Simulation summary

- As2Te3 (space group C2/m): PET-MAD-S 1.6+D3(BJ) (machine-learned potential) (remark: without LO-TO splitting) highest zone-center phonon frequency 200 cm⁻¹ [expt.: highest zone-centre phonon 200 cm⁻¹ (alpha, monoclinic, powder, 300 K, Raman spectroscopy)]